Cd₄MgSeTe₄ in Imm2, #44 / hybrid DFT (HSE06) / calculated band gap: 1.67 eV
SrCaS₂ (strontium calcium sulfide) in R3̄m, #166 / TASK / hole effective mass (harmonic mean over directions): 0.619 m₀
Zr₈AgAuGa₂ intermetallic in P422, #89 / SG4 / calculated band gap: 0.00 eV
Zn₂Be₂SeS₃ in C2, #5 / BEEF-vdW / calculated band gap: 3.05 eV
Ti₃AuN₂ (titanium gold nitride) in P6₃/mmc, #194 / MACE-MPA-0 (machine-learned potential) / volume per atom: 12.3 Å³ per atom
Pd2Si in I4/mmm / PET-OMAD-S (machine-learned potential) (remark: without LO-TO splitting) / maximum zone-center phonon frequency (no LO-TO splitting): 308 cm⁻¹
HfNiAs (hafnium nickel arsenide) in P6₃/mmc, #194 / AM05 / volume per atom: 15.2 Å³ per atom
V₂MoAl intermetallic in Immm, #71 / HISS (remark: doubtful: it relaxed to a cell whose proportions differ from the given one's by over 8%) / calculated band gap: 0.00 eV
Mg₂SrAsSb in P3m1, #156, fixed CaMg₂AsSb cell / WC / calculated band gap: 0.89 eV
D019 Zr₃Al / DFT (r2SCAN) / electrical resistivity at 300 K: 55.5 micro-ohm cm [experiment: Zr3Al (Pm-3m): resistivity 93 μΩ cm (293 K)]
Sr2Ag2SiGe in P4mm / PET-MAD-S 1.6 (machine-learned potential) / heat of formation: -0.36 eV/atom
BiAlScLiO₆ in R3, #146 / DD-r2SCANH / calculated direct band gap: 3.531 eV
K₂CaSnS₄ (potassium calcium tin sulfide) in P2/m, #10 / DFT (PBEsol) / heat of formation: -1.23 eV/atom
YCu₂Si₂ (yttrium copper silicide) in I4/mmm, #139 / DFT (r2SCAN) / softest optical mode frequency at q = 0 (negative if unstable): 119.7 cm⁻¹
ZrTa2Rh9 in P-3m1 / hybrid DFT (HSE06) / N(E) within ~0.4 eV of E_F: 0.409 states/eV per atom / isotropic shear modulus μ (Hill approximation): 161.5 GPa / modulus of elasticity (Hill average): 405.5 GPa / maximum zone-centre phonon frequency ω_max of the modelled cell: 263.2 cm⁻¹ / ΔH_mix relative to TaRh₃ (Pm3̄m) and ZrRh₃ (Pm3̄m): -6.382 meV per atom / VRH Poisson's ratio: 0.255
Mg₂Pd₂Al intermetallic in Immm, #71, uniaxial strain ∥ [001]: +1.5% / DFT (LDA) / N(E) within ~0.2 eV of E_F: 0.380 states/eV per atom / strain energy: 0.946 meV per atom / σ (uniaxial, tension positive): 1.311 GPa
Cu₂HgSnS₄ (copper mercury tin sulfide) in I4̄2m, #121, under biaxial strain of +1.5% in the (001) plane, other dimensions fixed / hybrid DFT (HSE06) / calculated band gap: 0.74 eV [experiment: unstrained Cu2HgSnS4 (I-42m): band gap 0.83 eV (powder, UV/Vis/NIR diffuse reflectance)]
Ba₂RhPd intermetallic in R3m, #160, uniaxial strain ∥ [11̄00]: +2.25% / hybrid DFT (HSE06) / softest optical mode frequency at q = 0 (negative if unstable): 45.64 cm⁻¹
AlGaIn₂P₂As₂ in Cm, #8 / DSH / calculated band gap: 1.52 eV
In2GaAlSb4 in Amm2 / r2SCAN+D3(BJ)-ATM / m_e*: 0.03 m₀
SrPdP (strontium palladium phosphide) in I4₁md, #109 / SG4 / N(E) within ~0.2 eV of E_F: 0.427 states/eV per atom / isotropic shear modulus μ (Hill approximation): 38.41 GPa / modulus of elasticity (Hill average): 100.3 GPa / elastic tensor component C11: 120.2 GPa / elastic tensor component C12: 55.99 GPa / elastic tensor component C13: 67.55 GPa
PbSnO₃ (lead tin oxide) in R3̄, #148, at 6 GPa / DFT (r2SCAN) / volume per atom: 15.0 Å³ per atom [experiment: PbSnO3 (Fd-3m) at ambient pressure: volume 15.39 Å³/atom (diffraction)]
SrLa₂Cu intermetallic in P4mm, #99 / PET-OMat-S (machine-learned potential) (remark: without LO-TO splitting) / maximum zone-center phonon frequency (no LO-TO splitting): 108 cm⁻¹
Ta₂O₅ (tantalum oxide) in Pmmn, #59 / r2SCAN+rVV10 / calculated band gap: 2.83 eV [experiment: Ta2O5 (phase not stated): band gap 3.9 eV]
Hf₃ScTi₄P₄ (hafnium scandium titanium phosphide) in I4mm, #107 / DFT (PBEsol) / heat of formation: -1.22 eV/atom
CuHg2GaS4 in I-4 / PET-OMAD-S (machine-learned potential) / volume per atom: 21.5 Å³ per atom
AgInTe2 in I-42m, +1% biaxial strain in the (110) plane / DFT (PBEsol) (remark: doubtful) / average electronic part of the relative permittivity: 9.394 / n_avg (long-wavelength limit, mean over directions): 3.065 [experiment: unstrained AgInTe2 (I-42d): electronic permittivity 6.48 (300 K, E perpendicular to [111]); unstrained AgInTe2 (chalcopyrite, I-42d): refractive index 3.4]
LaTiC in Pmmn / PBEsol+DMFT / calculated band gap: 0.00 eV
ZrTiAg intermetallic in P4/nmm, #129 / DFT (PBEsol) / volume per atom: 18.4 Å³ per atom
InB₂AsSb₂ in P3m1, #156 / DFT (PBEsol) / volume per atom: 20.4 Å³ per atom
Al₃BP₄ in R3m, #160 / hybrid DFT (HSE06) / calculated direct band gap: 1.979 eV
Pt₄Pd₃Si (platinum palladium silicide) in I4/mmm, #139, [110]–[001] shear strain: +1.12% / TASK / N(E) within ~0.2 eV of E_F: 0.924 states/eV per atom